Ge (space group Im-3m) / r2SCAN / electronic density of states near the Fermi level (within about 0.2 eV): 0.481 states/eV per atom / mean magnitude of the group velocity on the Fermi surface: 16.20 10⁵ m/s
Cd2SeTe (space group P4/nmm) / LDA / electronic density of states near the Fermi level (within about 0.2 eV): 0.400 states/eV per atom
tolbachite (CuCl₂) / rev-vdW-DF2 / electronic density of states near the Fermi level (within about 0.2 eV): 0.431 states/eV per atom / mean magnitude of the group velocity on the Fermi surface: 1.685 10⁵ m/s / spin polarization near the Fermi level: -6.64 % / max. atomic spin moment ms: 0.450 μ_B; vs experiment: ordered moment = 0.5 μB (for Cu, at 2 K, by neutron diffraction, on a powder)
In₃GaP₂Bi₂ (space group Amm2), at the lattice parameters of In₃GaP₂Sb₂ / PBEsol+D3(BJ) / electronic density of states near the Fermi level (within about 0.2 eV): 0.068 states/eV per atom
Cu₂InGa₄ (space group C2/m), +1.5% (100) biaxial strain / PBEsol / electronic density of states near the Fermi level (within about 0.2 eV): 0.357 states/eV per atom / direction-averaged in-plane stress σip (positive for tension): 1.053 GPa
Co3Ru2Cu2 (space group C2/m), on the lattice of Co3Ni2Cu2 / HSE03 / electronic density of states near the Fermi level (within about 0.2 eV): 0.416 states/eV per atom / spin polarization near the Fermi level: 17.92 % / max. atomic spin moment ms: 2.045 μ_B
T′-La₂CuO₄ (space group I4/mmm) / AM05 / electronic density of states near the Fermi level (within about 0.2 eV): 0.158 states/eV per atom
Au3Cu (space group P63/mmc) / PBEsol / electronic density of states near the Fermi level (within about 0.2 eV): 0.285 states/eV per atom / E − E(Pm3̄m): 6.60 meV atom⁻¹
awaruite (Ni₃Fe), +4.5% (111) biaxial strain / PBEsol+SOC / electronic density of states near the Fermi level (within about 0.2 eV): 0.784 states/eV per atom / max. atomic spin moment ms: 2.931 μ_B / highest atom-resolved orbital moment mL in absolute value: 0.059 μ_B; vs experiment: unstrained Ni3Fe (Cu3Au type, Pm-3m): ordered moment = 2.97 μB (for Fe, ordered, neutron diffraction)
TiIrCo₄ (space group F4̄3m) / vdW-DF / electronic density of states near the Fermi level (within about 0.2 eV): 1.257 states/eV per atom / spin polarization near the Fermi level: -60.23 % / max. atomic spin moment ms: 1.413 μ_B
GeSi₂C₂ (space group R3m) / TM / electronic density of states near the Fermi level (within about 0.2 eV): 0.118 states/eV per atom
Co₂AuSn (space group P4/mmm), -2% (100) biaxial strain / PBEsol+SOC / electronic density of states near the Fermi level (within about 0.2 eV): 0.830 states/eV per atom / max. atomic spin moment ms: 0.648 μ_B / highest atom-resolved orbital moment mL in absolute value: 0.026 μ_B
Zr₂Ti₄GeAs₂ (space group Amm2), pressure: 1.5 GPa / AM05 / electronic density of states near the Fermi level (within about 0.2 eV): 0.549 states/eV per atom
Mg₂AgO₆Cl (space group R3) / PBEsol+D3(BJ) / electronic density of states near the Fermi level (within about 0.2 eV): 0.919 states/eV per atom
Y2Co5P2 (space group P4/mmm), -1.5% biaxial strain in the (001) plane / PBEsol / electronic density of states near the Fermi level (within about 0.2 eV): 0.632 states/eV per atom / spin polarization near the Fermi level: -20.87 % / max. atomic spin moment ms: 0.350 μ_B / strain energy Es: 5.028 meV atom⁻¹ / direction-averaged in-plane stress σip (positive for tension): -3.971 GPa
Cr₇Pt (space group I4/mmm) / r2SCAN (remark: doubtful) / electronic density of states near the Fermi level (within about 0.2 eV): 0.487 states/eV per atom / spin polarization near the Fermi level: 80.83 % / max. atomic spin moment ms: 3.114 μ_B
Ni₂AuIn (space group P4/mmm), +0.75% (100) biaxial strain / PBEsol / electronic density of states near the Fermi level (within about 0.2 eV): 0.319 states/eV per atom / mean magnitude of the group velocity on the Fermi surface: 3.835 10⁵ m/s / strain energy Es: 0.982 meV atom⁻¹ / direction-averaged in-plane stress σip (positive for tension): 1.670 GPa
CsCl-type CaCd / WC / electronic density of states near the Fermi level (within about 0.2 eV): 0.661 states/eV per atom / mean magnitude of the group velocity on the Fermi surface: 6.953 10⁵ m/s
Mn6Bi2P (space group P-62m), spins ferromagnetic / optB88-vdW / electronic density of states near the Fermi level (within about 0.2 eV): 0.654 states/eV per atom / spin polarization near the Fermi level: -40.30 % / max. atomic spin moment ms: 2.912 μ_B
Ta₄Mo₂C₃ (space group P3m1) / TASK (remark: doubtful: the average over energy may be far from the value at the Fermi level itself, and can even change the other way) / electronic density of states near the Fermi level (within about 0.2 eV): 0.307 states/eV per atom
FeB₂ (space group R3̄m) / PBEsol / electronic density of states near the Fermi level (within about 0.2 eV): 0.583 states/eV per atom
USn (space group R3̄m) / PBEsol (remark: doubtful) / electronic density of states near the Fermi level (within about 0.2 eV): 2.130 states/eV per atom
PtRhCo₈ (space group P4/m) / r2SCAN / electronic density of states near the Fermi level (within about 0.2 eV): 0.882 states/eV per atom / spin polarization near the Fermi level: -63.22 % / max. atomic spin moment ms: 1.984 μ_B
VGe₂ (space group P6₂22) / LDA / electronic density of states near the Fermi level (within about 0.2 eV): 0.638 states/eV per atom